Computed values

HSE06 run on Nb8Ni3Au in #12 finished: electronic DOS in a window of about ±0.4 eV centered on the Fermi energy = 0.577 states/eV per atom
HSE06 run on ordered Y3Ag2Al0.5Ga0.5 in #12 finished: electronic DOS in a window of about ±0.4 eV centered on the Fermi energy = 0.592 states/eV per atom
r²SCAN+D3(BJ)-ATM+SOC run on AuGaF5 in #85 (remark: doubtful: differences from other cells or methods may come from unequal k-meshes, smearings or other settings) finished: electronic DOS in a window of about ±0.4 eV centered on the Fermi energy = 0.174 states/eV per atom
LDA run on SnCd5S2Se4 in #12 finished: electronic DOS in a window of about ±0.4 eV centered on the Fermi energy = 0.095 states/eV per atom
PBEsol run on Ti3MoSi4C8 in #160, at a pressure of 6 GPa finished: electronic DOS in a window of about ±0.4 eV centered on the Fermi energy = 0.227 states/eV per atom
BEEF-vdW run on PdBr2 in #205 finished: electronic DOS in a window of about ±0.4 eV centered on the Fermi energy = 0.717 states/eV per atom, second-order elastic constant C11 = 45.34 GPa, second-order elastic constant C12 = 56.85 GPa, second-order elastic constant C44 = 9.31 GPa
r2SCAN run on Sn3Pt2Te10 in P-3m1 finished: electronic DOS in a window of about ±0.4 eV centered on the Fermi energy = 0.356 states/eV per atom
r²SCAN+D3(BJ) run on C18H12N2Se2 in #2, at a pressure of 2 GPa finished: electronic DOS in a window of about ±0.4 eV centered on the Fermi energy = 0.052 states/eV per atom
vdW-DF-cx run on SiSbTe3 in P1 finished: electronic DOS in a window of about ±0.4 eV centered on the Fermi energy = 0.371 states/eV per atom
HSE06 run on MnFe3Ni12 in #123, +0.5% [110] uniaxial strain finished: electronic DOS in a window of about ±0.4 eV centered on the Fermi energy = 0.171 states/eV per atom, spin polarization ratio near the Fermi energy = 15.78 %, max. atomic spin moment ms = 3.879 μB
GFN1-xTB (tight binding) run on Ge6Si5C3 in #8, at a pressure of 8 GPa finished: electronic DOS in a window of about ±0.4 eV centered on the Fermi energy = 0.098 states/eV per atom
PBEsol run on Ni5Cu7 in #156, at a pressure of 1.5 GPa finished: electronic DOS in a window of about ±0.4 eV centered on the Fermi energy = 0.936 states/eV per atom, spin polarization ratio near the Fermi energy = -33.16 %, max. atomic spin moment ms = 0.444 μB
r2SCAN run on Ba2Nb3O8 in C2/m, on the lattice of Ba2Ir3O8 finished: electronic DOS in a window of about ±0.4 eV centered on the Fermi energy = 0.372 states/eV per atom
optB86b-vdW+U+SOC run on Sc3Al in #123, keeping the Pu3Al lattice finished: electronic DOS in a window of about ±0.4 eV centered on the Fermi energy = 1.449 states/eV per atom
LDA run on ScCo2Sn in #123, P4/mmm ordering, 33% unlike pairs finished: electronic DOS in a window of about ±0.4 eV centered on the Fermi energy = 0.695 states/eV per atom, max. atomic spin moment ms = 0.000 μB; vs expt.: ScCo2Sn (Fm-3m): ordered moment = 0.55 μB (for Co, magnetization at 5 K)
vdW-DF-C09 run on C4H12AuN2O6 in #15, keeping the C4H12CuN2O6 lattice finished: electronic DOS in a window of about ±0.4 eV centered on the Fermi energy = 0.110 states/eV per atom
PBEsol run on NbSi in #38 finished: electronic DOS in a window of about ±0.4 eV centered on the Fermi energy = 0.438 states/eV per atom, total-energy difference E − E_Cmmm = -19.96 meV atom⁻¹
MS0 run on La2YMn4Sn4 in Immm (remark: not the ground state) finished: electronic DOS in a window of about ±0.4 eV centered on the Fermi energy = 0.745 states/eV per atom, spin polarization ratio near the Fermi energy = -59.73 %, max. atomic spin moment ms = 3.769 μB
r²SCAN+D3(BJ) run on W3ZrS7Te in #156 finished: electronic DOS in a window of about ±0.4 eV centered on the Fermi energy = 0.153 states/eV per atom
r2SCAN run on SnCd3Se4 in #13 finished: electronic DOS in a window of about ±0.4 eV centered on the Fermi energy = 0.071 states/eV per atom, total energy with respect to the I4/mmm-ordered phase = -12.05 meV atom⁻¹
PBEsol run on Co3Ag6Sn2Bi in #156 finished: electronic DOS in a window of about ±0.4 eV centered on the Fermi energy = 0.735 states/eV per atom, spin polarization ratio near the Fermi energy = -32.90 %, max. atomic spin moment ms = 1.153 μB
BEEF-vdW run on CrN in #139 finished: electronic DOS in a window of about ±0.4 eV centered on the Fermi energy = 0.627 states/eV per atom, Hill shear modulus = 153.2 GPa, Young's modulus E in the Hill approximation = 379.1 GPa, max. atomic spin moment ms = 2.421 μB, Voigt-Reuss-Hill Poisson ratio ν_VRH = 0.237, vL (polycrystal) = 8.525 km/s; vs expt.: CrN (B1-NaCl, Fm-3m): Young's modulus = 400 GPa; CrN (Fm-3m): Poisson's ratio = 0.22 (film); CrN (NaCl type): ordered moment = 2.4 μB (for Cr, low temperature, neutron diffraction)
r2SCAN run on Zr3Ti2Si3 in #63 finished: electronic DOS in a window of about ±0.4 eV centered on the Fermi energy = 0.785 states/eV per atom
PBEsol run on HfNi6Ge6 in #191, +1.5% equibiaxial strain in (0001) finished: electronic DOS in a window of about ±0.4 eV centered on the Fermi energy = 0.579 states/eV per atom, energy relative to the unstrained structure = 5.409 meV atom⁻¹, average in-plane normal stress (+ tensile, − compressive) = 4.438 GPa
LDA run on Pb3Zn3SeTe5 in #156, keeping the Cd3Zn3SeTe5 lattice finished: electronic DOS in a window of about ±0.4 eV centered on the Fermi energy = 0.145 states/eV per atom
r2SCAN run on UAs2 in #62 finished: electronic DOS in a window of about ±0.4 eV centered on the Fermi energy = 0.713 states/eV per atom, spin polarization ratio near the Fermi energy = 82.99 %, max. atomic spin moment ms = 2.031 μB; vs expt.: UAs2 (tetragonal, P4/nmm): ordered moment = 1.6 μB (for U, neutron diffraction)
r²SCAN+rVV10 run on C10H6Cl2AuI4N2 in #2 finished: electronic DOS in a window of about ±0.4 eV centered on the Fermi energy = 0.112 states/eV per atom
mBEEF run on HfZr3Co4Ni4In4 in P-43m finished: electronic DOS in a window of about ±0.4 eV centered on the Fermi energy = 0.282 states/eV per atom, spin polarization ratio near the Fermi energy = 42.03 %, max. atomic spin moment ms = 1.603 μB
LDA run on Cu2PbSeTe2 in Cmc21 finished: electronic DOS in a window of about ±0.4 eV centered on the Fermi energy = 0.670 states/eV per atom
vdW-DF2 run on CoRu2Ni3Si6 in #99 finished: electronic DOS in a window of about ±0.4 eV centered on the Fermi energy = 0.531 states/eV per atom
WC run on LTO La2CuO4, +2% equibiaxial strain in (001) finished: electronic DOS in a window of about ±0.4 eV centered on the Fermi energy = 0.157 states/eV per atom
HSE06 run on ordered Hf0.5Zr0.5CuGa in #164 finished: electronic DOS in a window of about ±0.4 eV centered on the Fermi energy = 0.470 states/eV per atom